{"formula": "GdRhTe", "sg": "F-43m", "xc": "hybrid DFT (HSE06)", "calculated E_g^dir [eV]": 1.07}
{"formula": "RuSeS", "sg": "P213", "xc": "hybrid DFT (HSE06)", "calculated E_g^dir [eV]": 1.71}
{"formula": "zircon-type TmVO4", "xc": "hybrid DFT (HSE06)", "remark": "4f levels left out", "calculated E_g^dir [eV]": 4.47, "expt.": "band gap = 3.7 eV (optical measurement)"}
{"formula": "BiScSe3", "sg": "P21/m", "xc": "hybrid DFT (HSE06)", "calculated E_g^dir [eV]": 1.89, "calculated band gap with SOC [eV]": 0.86}
{"formula": "Bi17Sc6AlO36", "sg": "P1", "xc": "r²SCANh", "calculated E_g^dir [eV]": 3.40, "calculated band gap with SOC [eV]": 3.06, "ρ_calc [g/cm³]": 7.87}
{"formula": "Ti3Sn7O20", "sg": "Cmmm", "xc": "r²SCAN+rVV10", "calculated E_g^dir [eV]": 2.40}
{"formula": "Ba2ErBiO6", "sg": "C2/m", "xc": "hybrid DFT (HSE06)", "remark": "4f levels left out", "calculated E_g^dir [eV]": 3.88, "calculated band gap with SOC [eV]": 3.85}
{"formula": "Cu2CdSiSeS3", "sg": "Cm", "xc": "hybrid DFT (HSE06)", "calculated E_g^dir [eV]": 2.10, "calculated band gap with SOC [eV]": 2.08, "ρ_calc [g/cm³]": 4.55, "energy above the convex hull of competing phases [meV per atom]": 7}
{"formula": "MnGa2F6", "sg": "C2/c", "xc": "hybrid DFT (HSE06)", "calculated E_g^dir [eV]": 5.31, "calculated band gap with SOC [eV]": 5.31}
{"formula": "NaTlBaO3", "sg": "Cc", "xc": "hybrid DFT (HSE06)", "calculated E_g^dir [eV]": 2.41, "calculated band gap with SOC [eV]": 2.41}
{"formula": "SrLa2Se4", "sg": "I-42d", "xc": "hybrid DFT (HSE06)", "calculated E_g^dir [eV]": 2.66, "calculated band gap with SOC [eV]": 2.50}
{"formula": "zircon-type YAsO4", "xc": "hybrid DFT (HSE06)", "calculated E_g^dir [eV]": 6.19, "calculated band gap with SOC [eV]": 6.19, "ρ_calc [g/cm³]": 4.82, "energy above the convex hull of competing phases [meV per atom]": -177, "expt.": "density = 4.85 g/cm³ (chernovite (zircon type))"}
{"formula": "Bi2TeBr", "sg": "R-3m", "xc": "hybrid DFT (HSE06)", "calculated E_g^dir [eV]": 0.07, "calculated band gap with SOC [eV]": 0.00}
{"formula": "α-HgS", "xc": "hybrid DFT (HSE06)", "calculated E_g^dir [eV]": 2.26, "expt.": "band gap = 2.1 eV (cinnabar (alpha), direct)"}
{"formula": "GdLu3S6", "sg": "P21/m", "xc": "hybrid DFT (HSE06)", "calculated E_g^dir [eV]": 1.77}
{"formula": "Li2ZnSnS4", "sg": "I-42m", "xc": "HSE06+D3", "calculated E_g^dir [eV]": 3.10, "calculated band gap with SOC [eV]": 3.07, "ρ_calc [g/cm³]": 3.37, "energy above the convex hull of competing phases [meV per atom]": 12, "expt.": "Li2ZnSnS4 (Pc): band gap = 2.87 eV (powder, diffuse reflectance); Li2ZnSnS4 (phase not stated): density = 3.173 g/cm³ (calculated from X-ray cell)"}